crystal, space group, system, method, remark, result, measured
La2NiTe6, Amm2, "wavelength: 633, thickness: 10", "r²SCAN, from the optical spectrum", -, Drude plasma frequency 4.09 eV, -
LiMoO3, R3c, -, r²SCAN, -, average volume per atom 10.2 Å^3/atom, -
YbBO3, #15, -, r²SCAN, -, average volume per atom 10.5 Å^3/atom, YbBO3 (P63/mcm): volume = 10.53 Å³/atom (diffraction)
Cs6Ta5ReOCl2F32, #1, (0 1 0)-oriented surface, r²SCAN+rVV10, -, surface energy σ 0.18 J m-2, -
TlNbI3BrCl2, #1, (1 0 1)-oriented surface, r²SCAN+rVV10, may be polar, surface energy σ 0.17 J m-2, -
Pt5InAs, #123, -, r²SCAN, -, electron-phonon resistivity at 300 K 15.3 μΩ·cm, -
KTlSe, #57, -, r²SCAN+rVV10, -, bulk modulus B0 22 GPa, -
Sn3Ge5Si2O20, Cmm2, -, HSEsol, -, formation energy per atom -1.97 eV/atom, -
ZnIn4ON4, R3m, -, r²SCAN+rVV10, -, net magnetic moment μ 0.00 μB per atom, -
CrAl4, #229, -, r²SCAN, -, calculated density 2.93 g/cm³; formation energy with respect to competing phases 216 meV atom⁻¹; E_coh per atom 3.52 eV/atom, -
ordered Cs0.875Na0.125Pb, #205, temperature: 300, "Boltzmann equation in PET-MAD, on a structure that the potential relaxed and DFT didn't", -, MLIP-predicted mean relative line width of the phonon modes at 300 K from the Peierls-Boltzmann equation 9.01 %, -
ReOs3, #194, (20-21)-oriented surface, r²SCAN, -, surface energy σ 3.81 J m-2, -
K2BiTaO6, #225, -, HSE06, -, formation energy per atom -1.88 eV/atom, -
Sc2ZrN3, #139, -, r²SCAN, -, bulk modulus B0 232 GPa, -
BaZnGeO4, #173, -, r²SCAN+rVV10, without LO-TO splitting, highest Γ-point phonon frequency 810 cm⁻¹, -
AgCuMgGeTe4, #82, (1 1 0)-oriented surface, r²SCAN+rVV10, -, surface energy σ 0.58 J m-2, -